Simulation summary

| Compound | Space group | Case | Functional | Remark | Result | experiment |
|---|---|---|---|---|---|---|
| FeSi-type ruthenium monosilicide | - | - | GW (G0W0@PBEsol) | doubtful: the step to a band edge, which was taken from another method's bands, may not hold here | computed electronic band gap 0.3 eV | band gap = 0.26 eV (electrical transport) |
| ordered SnS₁.₅Se₀.₅ | P3m1 | - | PBE0@PBE | - | computed electronic band gap 1.9 eV | - |
| MoW₂C₂Si | Amm2 | +2.25% shear strain between [001] and [010] | DFT-LDA | - | density of states within about 0.2 eV of the Fermi energy 0.417 states/eV per atom; strain energy per atom 0.755 meV per atom; tangential stress 0.914 GPa | - |
| InBa₂SbSe₅ | Cmc2₁ | +3% biaxial strain in the (001) plane, other dimensions held | CHGNet 0.3.0 (machine-learned potential) | - | strain energy per atom 6.741 meV per atom; average in-plane stress (σ_xx + σ_yy)/2 (tensile > 0) 1.095 GPa | - |
| Ga₂Se₂Te | R3̄m | - | rev-vdW-DF2 | - | theoretical density 5.931 g/cm³; average nearest-neighbour interatomic distance 2.616 angstrom; unit cell dimension a 3.804 angstrom; c lattice constant 28.48 angstrom; average of the 6 shortest interatomic distances from the Ga site 2.756 angstrom | - |
| AgPtMo₂ | Pmm2 | +2% uniaxial strain along [001] | DFT (PBE) | - | volume 16 Å^3/atom | - |
| ordered GaP₀.₅As₀.₅ | P3m1 | +3% biaxial strain in the (0001) plane | GFN1-xTB (tight binding) | - | volume 24 Å^3/atom | - |
| CrMoW₂N₄ | P3m1 | - | DFT-LDA | doubtful: it includes the strain energy of another functional's geometry | E_f -0.7 eV atom⁻¹ | - |
| Mg₂SiSe₆S | - | two-dimensional crystal, -0.75% biaxial strain in its plane | DFT (PBE) | doubtful: the cells may differ in a second way, such as a distortion that only some of them made, so their differences needn't come from the stated change | average nearest-neighbour interatomic distance 2.352 angstrom; thickness between the outermost atoms 3.419 angstrom; min. Si–1NN distance 2.257 angstrom; largest Si–ligand distance in the first coordination shell 2.348 angstrom | - |
| SnO | - | sheet, +2% biaxial strain in its plane | DFT (PBE) | - | computed electronic band gap 2.7 eV | - |
| CoFeSi₄ | R3̄m | at 10 GPa | optB88-vdW | - | volume 12 Å^3/atom | - |
| AlTi₆SiC₄ | P6̄m2 | -3% uniaxial strain along [11-20], other dimensions held | PET-OMAD-S (machine-learned potential) | - | strain energy per atom 11.57 meV per atom; applied uniaxial stress (σ > 0 for tension) -10.53 GPa | - |